NbWCN (P3m1), at 9 GPa by r²SCAN => volume 11 A^3/atom
1T-NbSe2 (P-3m1), -2.4% uniaxial strain along [11-20] by r²SCAN+rVV10 => volume 22 A^3/atom; vs lab value: unstrained NbSe2 (P-6m2): volume 21.56 Å³/atom (diffraction)
YNbSe₄ (I4₁/a, tetragonal), at a pressure of 2 GPa by HSE06 => volume 25 A^3/atom
ordered LaPd₂Sn₁.₅Si₀.₅ (P-4m2, tetragonal) by SevenNet-0 (machine-learned potential) => volume 22 A^3/atom
Mg2Zn5Se2Te5 (R3m) by r²SCAN => volume 28 A^3/atom
Ta₂Nb₄As₃Bi₃ (Cm, monoclinic) by GGA-PBEsol => volume 20 A^3/atom
C₆H₁₆I₂N₂Pd (C2/c, monoclinic) by rVV10 => volume 11 A^3/atom; vs lab value: volume 10.84 Å³/atom (100 K, diffraction)
Rh₅Ni (Cmmm, orthorhombic) by BEEF-vdW => volume 14 A^3/atom
RbAuS₂ (Cmcm, orthorhombic) by r²SCAN => volume 35 A^3/atom
ordered Mg₀.₅Zn₀.₅MoO₄ (P2, monoclinic) by GGA-PBEsol => volume 11 A^3/atom
Heusler Ni₂CuSn, +1% [110] uniaxial strain by r²SCAN+SOC => volume 13 A^3/atom; vs lab value: unstrained Ni2CuSn (Fm-3m): volume 13.05 Å³/atom (diffraction)
Pb₂HfNbO₆ (P4/mmm, tetragonal) by MACE-MPA-0 (machine-learned potential) => volume 14 A^3/atom
PbBeSTe (I-4m2, tetragonal) by GGA-PBEsol => volume 24 A^3/atom
CClN (Pmmn, orthorhombic) by rVV10 => volume 19 A^3/atom; vs lab value: volume 21.63 Å³/atom (diffraction)
C16H10HgN4S4 (C2), at 1 GPa by rVV10 => volume 12 A^3/atom; vs lab value: C16H10HgN4S4 (C2) at ambient pressure: volume 12.51 Å³/atom (105 K, diffraction)
Au2Pd3NiIn2 (Amm2) by r²SCAN => volume 16 A^3/atom
ZrNb₃Pt₈ (Immm, orthorhombic) by GGA-PBEsol => volume 16 A^3/atom
Mg₂Sc₆O (Fm-3m, cubic), at a pressure of 6 GPa by PET-OMAD-S (machine-learned potential) => volume 19 A^3/atom
RuS₂ (P4₂/mnm, tetragonal) by HSE06 => volume 17 A^3/atom; vs lab value: RuS2 (Pa-3): volume 14.72 Å³/atom (diffraction)
Au₆InSn (Fmmm, orthorhombic) by r²SCAN => volume 19 A^3/atom
Ir2InB (Cmcm), -0.5% uniaxial strain along [010] by GGA-PBEsol => volume 14 A^3/atom
W3MoO12 (Pmmm), +1.6% biaxial strain in the (010) plane by PET-MAD-S 1.6 (machine-learned potential) => volume 14 A^3/atom
Fe₂InSi (P4/mmm, tetragonal), magnetic moments reversed on every other (100) plane by TM => volume 13 A^3/atom
Sc2FeZn4Ge2 (I4/mmm) by GGA-PBEsol => volume 16 A^3/atom
LiSc₂NbO₆ (R3, rhombohedral) by LDA => volume 11 A^3/atom
RuNi₆Ag₃ (P3m1, trigonal) by GGA-PBEsol => volume 13 A^3/atom
Ti3W3Al2C4 (P3m1), +0.8% uniaxial strain along [0001] by GGA-PBEsol => volume 12 A^3/atom
Mg3YLu2Ir2Au (Amm2) by r²SCAN => volume 20 A^3/atom
C₂H₆Zn (P2₁/c, monoclinic) by rVV10 => volume 10 A^3/atom; vs lab value: volume 10.61 Å³/atom (150 K, diffraction)
C₅H₆O₂ (P2₁/c, monoclinic), at a pressure of 3 GPa by BEEF-vdW => volume 8 A^3/atom; vs lab value: C5H6O2 (P21/c) at ambient pressure: volume 9.14 Å³/atom (163 K, diffraction)
GeIF₃ (Cmc2₁, orthorhombic), at a pressure of 3 GPa by rVV10 => volume 19 A^3/atom
Sc₃CoAg₂ (Cmmm, orthorhombic), ε_biax = -1.2% in the (001) plane by r²SCAN => volume 18 A^3/atom